MACE-MPA-0 (machine-learned potential) run on PbCaFeBiO6 (F-43m) (remark: without LO-TO splitting) finished: highest zone-center phonon frequency = 643 cm-1
AM05 run on orthorhombic ordered Hf₀.₅Ti₀.₅VS₄ (Cmm2) finished: net magnetic moment = 0.1 μB/atom
DFT-PBEsol run on TiOCl, sheet finished: work function = 5.2 eV
HSE06@PBE run on tetragonal BaMoS₄ (I4₁/a), -2% uniaxial strain along [001] finished: calculated band gap = 2.0 eV
PBE+D3(BJ) run on 1T-TiSe2 (P-3m1), at 2 GPa finished: lattice constant a = 3.446 Å, lattice constant c = 5.742 Å, density = 5.788 g/cm³, mean distance to the nearest neighbour = 2.528 Å, shortest distance from Ti to its first shell of neighbours = 2.528 Å, longest distance from Ti to its first shell of neighbours = 2.528 Å; vs observed: TiSe2 (hexagonal, P-3m1) at ambient pressure: density = 5.26 g/cm³; TiSe2 (octahedral, P-3m1) at ambient pressure: a = 3.535, c = 6.004 Å
RPBE run on CaCu5-type LaCo5 (P6/mmm) finished: density of states within about 0.2 eV of the Fermi level = 1.645 states/eV per atom, spin polarisation near the Fermi level = -80.17 %, largest spin moment on one atom = 1.510 μB; vs observed: ordered moment = 1.76 μB (for Co, 293 K, time-of-flight neutron powder diffraction)
hybrid DFT (HSE06) run on monoclinic ordered GeS₀.₅Se₀.₂₅Te₀.₂₅ (Pm), Pm order with 67% unlike pairs finished: calculated band gap = 0.9 eV
vdW-DF-C09 run on rhombohedral Ti₂Si₂MoC₅ (R3m) finished: density of states within about 0.2 eV of the Fermi level = 0.340 states/eV per atom
DFT-PBEsol run on rhombohedral ordered ScGa₀.₅Al₀.₅O₃ (R3) finished: volume = 10 Å³/atom
DFT-PBEsol run on cubic Sr₂TiSnO₆ (Fm3̄m), +2% uniaxial strain along [110] finished: calculated band gap = 3.1 eV
GFN1-xTB (tight binding) run on trigonal W₂MoReS₈ (P3m1), +4.5% shear strain between [1-100] and [0001] (remark: doubtful: it relaxed to a cell whose proportions differ from the given one's by over 8%) finished: density of states within about 0.4 eV of the Fermi level = 0.239 states/eV per atom, energy relative to the unstrained cell = 0.799 meV/atom, shear stress = 0.292 GPa
DFT-PBE run on orthorhombic Ba₂TiSnO₆ (Pmm2) finished: volume = 14 Å³/atom